Compound & Space group & Case & expt. & Method & Calculated smallest valence-to-conduction band gap at the same k-point [eV] \\
\hline
reidite (zirconium(IV) silicate) & I41/a & -1% biaxial strain in the (001) plane & - & HSE06@PBE & 6.514 \\
orthorhombic tantalum(V) oxide & Pbam & - & Ta2O5 (Amm2): band gap 4.0 eV (powder, diffuse reflectance) & WC & 2.982 \\
Ni2In-type Rb2S & P63/mmc & - & - & hybrid DFT (HSE06) & 3.174 \\
Na3AsS4 & P-421c & +1.2% biaxial strain in the (100) plane & - & HSE06@PBE & 2.555 \\
tetragonal tungstic oxide & P4/nmm & - & WO3 (P21/c): smallest direct gap 3.5 eV (direct optical gap, photoelectrochemical) & DFT-PBE & 0.443 \\
trigonal YGa2Al3N6 & P3m1 & +3% biaxial strain in the (11-20) plane & - & HSE06@PBE & 2.817 \\
rhombohedral InAlS3 & R3c & +1.5% shear strain between [11-20] and [0001] & - & DFT-PBE & 1.494 \\
InAlN2 & P3m1 & -0.5% uniaxial strain along [0001] & Al0.5In0.5N (alloy, wurtzite, P63mc): optical gap 2.56 eV (film, sputtered on sapphire, degenerate n-type 10^20-10^21 cm-3, Burstein-Moss shifted) & GW (G₀W₀@PBE) & 1.947 \\
2H-elemental silicon & - & - & Si (Fd-3m): smallest direct gap 3.5 eV (approximate value) & DFT (LDA) & 0.985 \\
tetragonal Ti3GeO8 & P4/mmm & on the lattice of Hf3GeO8 & - & DFT (r2SCAN) & 0.335 \\
hexagonal boron monophosphide & P-6m2 & -1% biaxial strain in the (0001) plane & BP (F-43m): smallest direct gap 4.25 eV (film, photo- and electroreflectance) & GFN1-xTB (tight binding) & 0.739 \\
ordered InSe0.5S0.5 & - & isolated sheet & - & PBE0@PBE & 2.933 \\